Computed values

monoclinic KPb2SbTe4 [No. 12] / r2SCANh / calculated minimum direct energy gap 1.28 eV / ρ 6.29 g/cm3
CaMg5B4 [P-6m2] / DFT (r2SCAN) / solar absorption efficiency of a flat surface 25 % / plasmonic quality factor −ε_1/ε_2 at 633 nm 0.35 / reflectivity at 633 nm 73 % / light transmittance τ_v of a layer of thickness 10 nm under daylight illumination 22 % / reflectance difference between polarizations at 633 nm 23 points
PdRuAs2S2 [P21] / r2SCAN+rVV10 (remark: without LO-TO splitting) / highest phonon wavenumber at q = 0 (without LO–TO splitting) 384 cm⁻¹
B2 YbAu / r2SCAN+rVV10 / enthalpy of formation -0.9 eV per atom
rhombohedral AgZn4Te4Br [No. 160] / DFT (r2SCAN) / ε_∞ (r2SCAN) 6.98
cubic LiNbRhTl [No. 216] / DFT (r2SCAN) / ρ 10.53 g/cm3 / E_hull (compound itself excluded from the hull) 135 meV atom⁻¹ / cohesive energy per atom 4.10 eV per atom
monoclinic GaBr3 [No. 14] / HSE06+D3 / total magnetic moment per atom 0.0 μB/atom
trigonal Ba3SbF4 [No. 164] / a learned potential, on a structure that the potential relaxed and DFT didn't / MLIP-relaxed volume (no DFT relaxation) 24.56 Å³/atom / MLFF formation energy E_form of the MLFF-optimised structure without DFT re-optimisation -3.268 eV per atom / ΔE_MLIP vs. competing phases (MLIP-relaxed, not DFT-relaxed) 178 meV atom⁻¹
orthorhombic Zr3TcOs2 [No. 63] / DFT (r2SCAN) / mean atomic volume 18 Å³/atom
α-LiBi / r2SCAN+rVV10 / total magnetic moment per atom 0.0 μB/atom
rhombohedral Pb2ScSbO6 [No. 146] / DFT (r2SCAN) / static dielectric constant 108
orthorhombic MgBCH [No. 31], carriers: holes, per-atom: 0.05 / DFT (r2SCAN) / anisotropic T_c at a doping of 0.05 holes per atom (r2SCAN) 34.2 K / EPC constant λ at a p-type doping level of 0.05 holes/atom (r2SCAN) 0.68 / logarithmic average phonon frequency ω_log at 0.05 holes per atom in r2SCAN 65.7 meV
orthorhombic YAlSi [No. 63] / DFT (PBE) / mean atomic volume 20 Å³/atom [expt.: volume 19.57 Å³/atom (diffraction)]
cubic Na2CaSiO4 [No. 198] / DFT (r2SCAN) (remark: without LO-TO splitting) / highest phonon wavenumber at q = 0 (without LO–TO splitting) 1012 cm⁻¹
tetragonal HfTaSb [No. 139] / the learned potential PET-MAD, at its own relaxed structure and not DFT's / volume V from ML-potential-only geometry optimization 20.60 Å³/atom / ML-potential formation energy at its own relaxed geometry -0.371 eV per atom / energy relative to competing phases after MLIP-only relaxation 40 meV atom⁻¹
CaLu3Pd4 [Im-3m], wavelength: 633, thickness: 10 / PBEsol, for the best-conducting or the mean polarisation / lowest plasmon energy (best-conducting or mean polarization) 10.71 eV